DFT results

Sc2TeSe in R3m by DFT-r2SCAN → calculated band gap 0.00 eV
CsKNa2Li12Si4O16 in I4/m by DFT-HSE06 → calculated band gap 6.73 eV
tetragonal spinel FeCr2O4 by r2SCAN+U → calculated band gap 1.94 eV [experimental value: FeCr2O4 (Fddd): band gap = 2.5 eV (single crystal, 10 K, optical conductivity onset from reflectivity)]
Hf4Ti4C5As2 in Pmma by DFT-r2SCAN → calculated band gap 0.00 eV
Cd5(SH)2S3BrCl in Cmc21 by HSE06+D3 → calculated band gap 2.88 eV
Hg3Cd2Be5Te10 in C2 by DD-r2SCANH with spin-orbit coupling → calculated band gap 2.03 eV
Li8Sn11SBr32 in C2/m by HSEsol → calculated band gap 2.70 eV
GeSiO4 in P3_121 by DFT-HSE06 → calculated band gap 6.45 eV
CuMg30BSe32 in Cm by HSEsol → calculated band gap 2.48 eV
Ni5CuZnGa2As in R3m by DFT-HSE06 → calculated band gap 0.00 eV
Tl4Cu3CdF12 in Im-3 by DFT-HSE06 → calculated band gap 3.26 eV
LiLa2AgTe4 in P-4 by r2SCAN+rVV10 → calculated band gap 1.49 eV
Sr7Pt7GaAlF48 in P1 by r2SCAN0 → calculated band gap 5.19 eV
Au2SiTe3 in Cc by DFT-HSE06 → calculated band gap 1.55 eV
K3Sc3PoSe5 in P-62m by DFT-HSE06 → calculated band gap 2.04 eV
Nd10SiO4(AsO4)9 in I-4 by DFT-HSE06 (remark: 4f levels left out) → calculated band gap 1.11 eV
Ge12Si12O47Te in P1 by DFT-r2SCAN → calculated band gap 2.78 eV
La2O2Se in P-3m1 by DFT-r2SCAN → calculated band gap 2.76 eV
MgGe2SeCl4 in P3m1 by DFT-HSE06 → calculated band gap 2.63 eV
Mg2SnSiN4 in I-42m by DFT-HSE06 → calculated band gap 2.67 eV
α-Na3PO4 in P-421c by DFT-HSE06 → calculated band gap 5.80 eV
LaBiAl2O6 in R3 by DFT-HSE06 → calculated band gap 4.69 eV
Rb5Ti4O6F9 in C2/m by DFT-HSE06 → calculated band gap 4.28 eV
GdLu3O6 in Ia-3 by DFT-HSE06 → calculated band gap 5.31 eV
Hf2Si2Te3S4 in P-1 by DFT-HSE06 → calculated band gap 0.59 eV
KSr2Cr4P4 in P4mm by DFT-HSE06 → calculated band gap 0.00 eV
LiMg6InS8 in Fm-3m by DFT-HSE06 → calculated band gap 2.89 eV
HfSnO3 in R-3 by DFT-HSE06 → calculated band gap 3.03 eV
La9B3C6I5 in Pmmn by DFT-r2SCAN → calculated band gap 0.00 eV
La8YGa7O24 in R-3 by DFT-HSE06 → calculated band gap 5.82 eV
Zr2VW2ReO16 in P1 by G0W0 with spin-orbit coupling → calculated band gap 4.03 eV
BaB4 in I4/mmm by r2SCAN+rVV10 → calculated band gap 0.00 eV